Calculated properties

## MgIn3 in #123, relaxed from Cmmm
MS2 results
remark: doubtful: it includes the strain energy of another functional's geometry
energy relative to the P4/mmm phase: 0.01 meV per atom

## InN in P63/mmc
PBE results
VRH shear modulus G: 31.18 GPa
Hill-averaged Young's modulus: 87.13 GPa
Poisson's ratio (Hill): 0.397

## Ruddlesden-Popper Sr2TiO4 in I4/mmm, +1% biaxial strain in the (110) plane
PBE results
remark: doubtful
m_e*: 0.64 mₑ

## HfRuSi in #216, constrained to the HfCoSi lattice
PBE results
density of states within about 0.2 eV of the Fermi energy: 1.208 states/eV per atom
average band velocity magnitude at E_F: 3.180 10⁵ m/s

## Sn3N4 in I-43d
PBEsol results
VRH shear modulus G: 39.47 GPa
Hill-averaged Young's modulus: 101.0 GPa
C11: 96.96 GPa
C12: 65.70 GPa
C44: 72.01 GPa
measured: Sn3N4 (γ, spinel, Fd-3m): shear modulus 64 GPa (nanoindentation)

## wurtzite indium antimonide
PBEsol results
mean atomic volume: 35 Å3/atom
measured: InSb (F-43m): volume 33.98 Å³/atom (diffraction)

## Ba3Sr in P63/mmc
PBE+D3 results
E_f: 0.0 eV per atom

## SrCaRu2O6 in #38
SevenNet-0 (machine-learned potential) results
mean atomic volume: 12 Å3/atom

## Ga3InN4 in #8
PBE results
mean distance between the indium site and the 4 closest atoms: 2.129 Å

## Ge7C in #156
PBE results
remark: doubtful
density of states within about 0.2 eV of the Fermi energy: 0.069 states/eV per atom

## Y5Mn2Fe8 in #88
PBE results
net magnetization: 1.0 Bohr magnetons per atom
measured: YFe1.6Mn0.4 (alloy, Fd-3m): saturation moment per atom 0.667 μB (extrapolated to 0 K from 80 K)

## Ta2PbSiGe4 in P-42m
PET-MAD-S 1.6 (machine-learned potential) results
mean atomic volume: 26 Å3/atom

## RbFe2S3 in Cmcm, +0.8% uniaxial strain along [100]
r2SCAN results
density of states within about 0.4 eV of the Fermi energy: 0.570 states/eV per atom
spin polarization near the Fermi level: 44.83 %
highest spin magnetic moment among all atomic sites: 2.275 Bohr magnetons

## TaWS3Se, isolated sheet, +1% in-plane uniaxial strain perpendicular to the shortest lattice vector
RPBE results
remark: doubtful
electron work function: 5.5 eV

## LaIr3 in #166, at p = 4 GPa
LDA results
mean atomic volume: 18 Å3/atom

## MgCdO2 in #123
LDA results
theoretical energy gap: 0.2 eV

## CaCuOSe in Pmmm
PBEsol results
average band velocity magnitude at E_F: 5.381 10⁵ m/s

## Hf3Co3GeSi2 in #174, constrained to the Ti3Co3GeSi2 lattice
WC results
density of states within about 0.2 eV of the Fermi energy: 0.602 states/eV per atom

## SiZr3O8 in #166
SevenNet-0 (machine-learned potential) results
mean atomic volume: 11 Å3/atom

## Nb2AsP in #44
PBE results
mean atomic volume: 17 Å3/atom

## hexagonal cadmium telluride
Stillinger-Weber (force field) results
bulk modulus: 43 GPa
measured: CdTe (phase not stated): bulk modulus 42.4 GPa (298 K, adiabatic, from measured elastic constants)

## YGa3N4 in Pmmm
PET-OMat-S (machine-learned potential) results
E_f: -0.4 eV per atom

## TiNbSi4 in Pmma
r2SCAN results
mean atomic volume: 15 Å3/atom

## Tl4O3, isolated sheet, in-plane strain: +1%, biaxial
HSE06@PBE results
electron affinity χ: 3.5 eV